First-principles data

Rb₄KAu₅ (#87) by GGA-PBE => volume per atom 44.2 Å3/atom
LaRh₃Si₂ (#191) by GGA-PBEsol => volume per atom 16.3 Å3/atom
NaAsSeS (Cc) by r²SCAN => volume per atom 25.2 Å3/atom
SrCuTeF (#129) by HSE => volume per atom 21.0 Å3/atom
Ba2EuNiTa2O9 (I4/mmm) by r²SCAN+U => volume per atom 13.3 Å3/atom
MgIrO₃ (#148) by r²SCAN+rVV10 => volume per atom 10.6 Å3/atom
Ca₃TlAs (#65) by r²SCAN => volume per atom 28.5 Å3/atom
SrBeS₂ (#122) by GGA-PBE => volume per atom 20.4 Å3/atom
ScOs₂Ge (#225) by r²SCAN => volume per atom 14.9 Å3/atom
Sr6NiZn3 (C2/m) by r²SCAN => volume per atom 35.2 Å3/atom
LiInS2 (Cm) by r²SCANh => volume per atom 22.7 Å3/atom [lab value: LiInS2 (Pna21): volume 22.43 Å³/atom (diffraction)]
Co2VSi (Fm-3m) by r²SCAN => volume per atom 11.2 Å3/atom